hexagonal Ag<sub>5</sub>Se (space group P-62m) was studied in rMS-RPBEl (remark: doubtful: it includes the strain energy of another functional's geometry), where its formation energy equals 0.06 eV/atom. orthorhombic AgAsS (space group Pnma) was studied in PET-OMat-S (machine-learned potential), where its formation energy equals -0.08 eV/atom. Within WC, V5Al3 (space group I-4m2) (remark: doubtful: it includes the strain energy of another functional's geometry) is found to have a formation energy of -0.15 eV/atom. Pd5Au2Zn2 (space group C2/m) was studied in vdW-DF3-opt1 (remark: doubtful: it includes the strain energy of another functional's geometry), where its formation energy equals -0.29 eV/atom. In experiments on Hf2Rh (Fd-3m), the formation enthalpy is -201 kJ/mol (give or take 0.016). Ti2Ni-type Hf<sub>2</sub>Rh was studied in optB88-vdW (remark: doubtful: it includes the strain energy of another functional's geometry), where its formation energy equals -0.61 eV/atom. Within r2SCAN+D3(BJ), monoclinic Sb<sub>3</sub>AsSe<sub>8</sub> (space group Cm) is found to have a formation energy of -0.19 eV/atom. Within PBEsol, monoclinic Cu<sub>8</sub>Al<sub>3</sub> (space group C2/m) is found to have a formation energy of -0.21 eV/atom. An isolated sheet of monoclinic VSn<sub>2</sub>S<sub>2</sub>Se<sub>4</sub> (space group Cm) (1 layer) was studied in rVV10, where its formation energy equals -0.34 eV/atom. Within PBEsol, orthorhombic LaBiIn<sub>2</sub>O<sub>6</sub> (space group Pmn2<sub>1</sub>) is found to have a formation energy of -2.04 eV/atom. orthorhombic MgAuAg<sub>3</sub> (space group Cmcm) was studied in r²SCAN, where its formation energy equals -0.21 eV/atom. Within optB88-vdW, triclinic W<sub>2</sub>Sn<sub>2</sub>Te<sub>3</sub>S<sub>5</sub> (space group P1) is found to have a formation energy of -0.31 eV/atom. Within LDA, orthorhombic Hf<sub>3</sub>Zr<sub>2</sub>TiAg<sub>6</sub> (space group Cmm2) is found to have a formation energy of -0.15 eV/atom.